DFT results

With PBE+D3, we obtain for Re2C [P63/mmc] a formation energy from the elements of -0.08 eV per atom. Calculations on cubic Laves phase Co2Zr with r2SCANh yield a formation energy from the elements of -0.14 eV per atom. In experiments on it, the formation enthalpy is -107 kJ/mol, or -0.371 eV/atom (298 K, direct synthesis calorimetry). With revPBE, we obtain for hexagonal sodium antimonide [P63/mmc] a formation energy from the elements of -0.44 eV per atom. Measurements on Na3Sb (P63/mmc) find a formation enthalpy of -200 kJ/mol (298 K, thermochemical tables). Calculations on orthorhombic silicon phosphide with B3LYP (remark: it relaxed far from the starting structure) yield a formation energy from the elements of -0.19 eV per atom. As measured, it has a formation enthalpy of -0.325 eV/atom. With r2SCAN+D4, we obtain for CdSiO3 [P21/c] a formation energy from the elements of -2.40 eV per atom. Measurements on it find a formation enthalpy of -1189 kJ/mol (monoclinic, 298 K). With r2SCAN+D3, we obtain for mercuric sulfate [Pmn21] a formation energy from the elements of -1.17 eV per atom. Experiment gives it a formation enthalpy of -707.4 kJ/mol, or -1.222 eV/atom (powder, standard thermochemical table). Calculations on alpha-ThSi2-type lanthanum disilicide with BLYP yield a formation energy from the elements of -0.50 eV per atom. As measured, LaSi2 (I41/amd) has a formation enthalpy of -183 kJ/mol (298 K). With PBE+D3, we obtain for lithium thiogermanate [Pnma] a formation energy from the elements of -1.13 eV per atom. With vdW-DF2, we obtain for orthorhombic Fe7C3 [Pnma] a formation energy from the elements of 0.23 eV per atom. Calculations on CdSb-type zinc monoarsenide with revTPSS yield a formation energy from the elements of -0.07 eV per atom. With BLYP, we obtain for tetragonal Mn2Sb [P4/nmm] a formation energy from the elements of 0.15 eV per atom. Experiment gives it a formation enthalpy of -7.8 kcal/mol, or -0.113 eV/atom (298 K). Calculations on ErSi2 [P6/mmm] with MACE-MPA-0 (a learned potential that was trained on PBE), at its own relaxed structure and not DFT's yield a formation energy from the elements of -0.50 eV per atom.